(C2H6)(S12) (R-3m), P on S's site
functional: the study of a defect (r2SCAN+rVV10, along one configuration coordinate)
acceptor emission bandwidth at RT: 0.25 eV
defect Huang-Rhys factor S: 6.4

6H-SiC
functional: HSE06+D3
calculated lowest direct bandgap: 4.13 eV
mass per unit volume: 3.31 g/cc
formation energy with respect to competing phases: -353 meV per atom
experiment: density 3.21 g/cm³ (6H, calculated from cell, X-ray); SiC (3C, F-43m): smallest direct gap 6.0 eV (298 K)

Re3WC2 (P-6m2)
functional: r2SCAN
bulk modulus: 408 GPa

Al2SbAs (Pmn21)
functional: HSE06
calculated lowest direct bandgap: 1.59 eV
calculated band gap with SOC: 1.47 eV

Li3Hf6N8 (P-3m1)
functional: r2SCAN
formation energy from the elements: -1.67 eV per atom

(112) Ga2PdPr surface (Cmcm)
functional: r2SCAN
work function φ: 3.66 eV

chalcopyrite InCuSe2 (I-42d)
functional: HSE06
calculated E_g: 0.78 eV
experiment: band gap 1.04 eV (chalcopyrite, single crystal, 300 K, spectroscopic ellipsometry)

hexagonal BaAl2O4 (P63)
functional: r2SCAN
formation energy from the elements: -3.33 eV per atom
experiment: BaAl2O4 (hexagonal, P63): formation enthalpy -2324.2 kJ/mol (298 K)

CsSc2ThTe2 (P4/mmm)
functional: r2SCAN
formation energy from the elements: -0.95 eV per atom

SbP8 (C2/m)
functional: r2SCAN+rVV10
mass per unit volume: 3.19 g/cc
formation energy with respect to competing phases: 35 meV per atom
atomization energy per atom: 3.43 eV per atom
D(E_F): 0.12 per eV per atom

L12 Zn3Nb (Pm-3m)
functional: PBEsol
mass per unit volume: 8.23 g/cc
D(E_F): 0.33 per eV per atom

CsKSH2Se (P21/m)
functional: r2SCAN+rVV10
bulk modulus: 14 GPa

Al2CaLi4 (I4/mmm)
functional: r2SCAN
mass per unit volume: 1.52 g/cc
formation energy with respect to competing phases: 26 meV per atom
atomization energy per atom: 2.36 eV per atom
D(E_F): 0.29 per eV per atom

Al2GaCuAs2S2 (P-4m2)
functional: r2SCAN
calculated lowest direct bandgap: 1.29 eV

VLi2F6 (P42/mnm)
functional: HSE06
calculated lowest direct bandgap: 3.47 eV

(10-11) YbGeF6 surface (R-3)
functional: r2SCAN
remark: perhaps lowered by a distortion
surface formation energy: 0.50 J/m^2

TiGa2Ba4TeO12 (R-3m)
functional: HSEsol
calculated E_g: 2.86 eV

(010) Al4ScRbCTeSe5 surface (Cm)
functional: r2SCAN
surface formation energy: 0.57 J/m^2

GaAu (Pnma)
functional: r2SCAN
mass per unit volume: 12.48 g/cc
formation energy with respect to competing phases: -19 meV per atom
atomization energy per atom: 3.35 eV per atom
D(E_F): 0.24 per eV per atom

(10-1) MoSb2S surface (P21/m)
functional: r2SCAN
remark: perhaps lowered by a distortion
surface formation energy: 0.47 J/m^2

HgSrO2 (R-3m), K incorporated on the Sr sublattice (K_Sr)
functional: r2SCAN, against HSE06's band edges
acceptor level above the VBM: 0.86 eV
depth of the defect's deepest level from the nearer band edge: 0.86 eV

Ni4Ir2Pt4Cu18Ga4C (P2/m), no spin
functional: r2SCAN+rVV10
mean atomic volume: 12.1 Å3/atom

(11-26) YCaSi2Te6 surface (P312)
functional: r2SCAN+rVV10
work function φ: 5.77 eV

AlSb, H at an interstitial site (H_i)
functional: r2SCAN+rVV10, against HSE06's band edges
depth of the donor charge transition level from the CBM: 1.16 eV
acceptor level above the VBM: 0.60 eV
depth of the defect's deepest level from the nearer band edge: 0.60 eV
H⁺ interstitial formation energy at the valence band edge: 1.33 eV

(11-20) AlRbGeO4 surface (P31c)
functional: r2SCAN
surface formation energy: 1.31 J/m^2

PtRhSiAs (Pmn21)
functional: r2SCAN
net magnetization: 0.00 μB/atom

ordered Mg0.75Zn0.25In2S4 (P2/m)
functional: r2SCAN+rVV10
shallow-donor binding energy in the hydrogenic effective-mass approximation: 13.8 meV
effective donor Bohr radius a_D: 39.9 Å
ε_static (point-charge screening): 13.1

Ga3PtRu2 (Cmmm)
functional: r2SCAN
shear modulus of elasticity: 94 GPa
Young's modulus of elasticity: 246 GPa

V2LiTe3 (P6322)
functional: r2SCAN+rVV10
net magnetization: 0.83 μB/atom

Al4ZrC4 (P-3m1)
functional: HSEsol
mean atomic volume: 11.6 Å3/atom

BaSi4O9 (Ama2)
functional: r2SCAN
mass per unit volume: 3.15 g/cc
formation energy with respect to competing phases: 20 meV per atom
atomization energy per atom: 6.37 eV per atom

RbCeSnSe4 (P4/nbm), (101) surface
functional: r2SCAN
surface formation energy: 0.13 J/m^2